DFT results

crystal & symmetry & system & theory & remark & result & experimental value \\
\hline
rhombohedral P & - & under uniaxial strain of -1% in the [1$\bar{1}$00] direction & rev-vdW-DF2 & - & DOS within ~0.2 eV of E$_F$ 0.152 states/eV per atom; average Fermi velocity 6.221 10⁵ m/s; E$_{strained}$ − E$_{unstrained}$ 0.603 meV per atom; uniaxial stress σ (positive in tension) -1.206 GPa & - \\
Pt$_3$Al & I4/mmm, #139 & - & DFT (r2SCAN) & - & DOS within ~0.2 eV of E$_F$ 0.909 states/eV per atom; average Fermi velocity 3.196 10⁵ m/s & - \\
SrCaAu2Al2 & P-3m1 & - & hybrid DFT (HSE06) & - & DOS within ~0.2 eV of E$_F$ 0.449 states/eV per atom & - \\
PdGeSe$_4$ & P2/m, #10 & - & r²SCAN-L & - & DOS within ~0.2 eV of E$_F$ 0.148 states/eV per atom & - \\
VCoGe & I4mm, #107 & - & DFT (r2SCAN) & - & DOS within ~0.2 eV of E$_F$ 0.722 states/eV per atom; average Fermi velocity 1.767 10⁵ m/s; shear modulus (VRH average) 77.17 GPa; E$_{VRH}$ 205.8 GPa; elastic tensor component C$_{11}$ 310.2 GPa; elastic tensor component C$_{12}$ 134.8 GPa & - \\
CaAu$_4$In$_2$Sn & R$\bar{3}$m, #166 & - & BLYP & - & DOS within ~0.2 eV of E$_F$ 0.351 states/eV per atom & - \\
Y$_3$AgPd$_2$Si$_2$Ge & Amm2, #38 & under uniaxial strain of +3% in the [100] direction & DFT (r2SCAN) & - & DOS within ~0.2 eV of E$_F$ 0.536 states/eV per atom; E$_{strained}$ − E$_{unstrained}$ 4.969 meV per atom; uniaxial stress σ (positive in tension) 2.774 GPa & - \\
Re$_2$S$_2$SeTe & Pm, #6 & - & rVV10 & - & DOS within ~0.2 eV of E$_F$ 0.338 states/eV per atom & - \\
In$_3$GaS$_4$Te$_2$ & Cm, #8 & at 4.5 GPa & DFT (r2SCAN) & doubtful: the average over energy may be far from the value at the Fermi level itself, and can even change the other way & DOS within ~0.2 eV of E$_F$ 0.054 states/eV per atom & - \\
Cu$_7$Ag & P$\bar{6}$m2, #187 & under biaxial strain of +1.5% in the (10$\bar{1}$0) plane & TASK & - & DOS within ~0.2 eV of E$_F$ 0.305 states/eV per atom & - \\
L10 CoPt & P4/mmm, #123 & uniaxial ε_[001] = +1%, ε$_⊥$ = 0 & PBEsol+SOC & - & DOS within ~0.2 eV of E$_F$ 1.131 states/eV per atom; maximum local spin moment 1.788 μB; magnitude of the largest atomic orbital magnetic moment 0.093 μB & CoPt (P4/mmm): ordered moment = 1.7 μB (for Co, on a powder) \\
Sr$_2$HfTiSe$_6$ & P4mm, #99 & - & SCAN & - & DOS within ~0.2 eV of E$_F$ 0.144 states/eV per atom & - \\